Formula; Symmetry; Theory; Remark; E_f [eV/atom]; experiment
CdZnGa4O8; F-43m; MACE-MPA-0 (machine-learned potential); -; -1.85; -
RuIrPtNi; Pmmm; rSCAN; doubtful: it includes the strain energy of another functional's geometry; 0.12; -
alpha-quartz SiO2; -; PBEsol; doubtful: it includes the strain energy of another functional's geometry; -2.86; formation enthalpy = -217 kcal/mol (α-quartz)
MgSnBi2; R3m; r²SCAN; -; -0.03; -
W2Ni; I4/mmm; PBE; doubtful: it includes the strain energy of another functional's geometry; 0.29; -
AlSb; P4/mmm; SCAN; doubtful: it includes the strain energy of another functional's geometry; 0.28; AlSb (F-43m): formation enthalpy = -50.4 kJ/mol, or -0.261 eV per atom
Ca2SbNbTe6; P-3m1; vdW-DF-cx; doubtful: it includes the strain energy of another functional's geometry; -0.42; -
Ta4C3N; Pm-3m; PET-OMAD-S (machine-learned potential); -; -0.80; -
Cs2SnCdI6; P4/m; PBE+D3; doubtful: it includes the strain energy of another functional's geometry; -1.41; -
Cu2InAlO4; P-3m1; PBEsol; -; -1.57; -
SiS2; P21/c; LDA; doubtful: it includes the strain energy of another functional's geometry; -0.75; SiS2 (Ibam): formation enthalpy = -250.6 kJ/mol (298 K)
W2VSi6; C2/m; LDA; doubtful: it includes the strain energy of another functional's geometry; -0.46; -
Cu2AsBr; P3m1; PBEsol+D3; doubtful: it includes the strain energy of another functional's geometry; -0.01; -
Cd4Zn4Te7Se; P3m1; PBEsol; -; -0.39; -
BaCd4La; F-43m; r²SCAN; doubtful: it includes the strain energy of another functional's geometry; -0.31; -
Cs2RbBiH6; Fm-3m; PET-MAD-S 1.6 (machine-learned potential); -; 0.02; -
PdAgSn8; C222; TPSS; doubtful: it includes the strain energy of another functional's geometry; -0.16; -
ordered Sn0.25Si0.75O2; C2; PBE; -; -2.43; -
InAl3S6; Cm; MACE-MPA-0 (machine-learned potential); -; -0.90; -
Ge3C; P-4m2; PBEsol; -; 0.52; -
potarite (PdHg); -; PBEsol; doubtful: it includes the strain energy of another functional's geometry; -0.22; formation enthalpy = -11.3 kcal/mol
Sr5Fe2BiO10; I4/mmm; PBE+U; -; -2.49; -
LuHfNbAl; Pmm2; PET-MAD-S 1.6 (machine-learned potential); -; -0.08; -
Hf2Ti2AlN5; Imm2; LDA; doubtful: it includes the strain energy of another functional's geometry; -1.99; -
Ru2Pd3Si10; I4/mmm; PET-OMat-S (machine-learned potential); -; -0.26; -
LiScTe2; R-3m; PW91; doubtful: it includes the strain energy of another functional's geometry; -1.20; -
Ni2InSb; Immm; PBEsol; doubtful; 0.11; -
LuNbO4; P-4m2; r²SCAN; doubtful: it includes the strain energy of another functional's geometry; -3.17; -
Ba3HfSn2O9; P4/mmm; SevenNet-0+D3(BJ) (machine-learned potential); -; -2.75; -
Li2ZrMoO4; P-6m2; PBE; -; -2.11; -
NbP; P-6m2; LDA; doubtful: it includes the strain energy of another functional's geometry; -1.09; -
TiSiCSn; R3m; rev-vdW-DF2; -; 0.25; -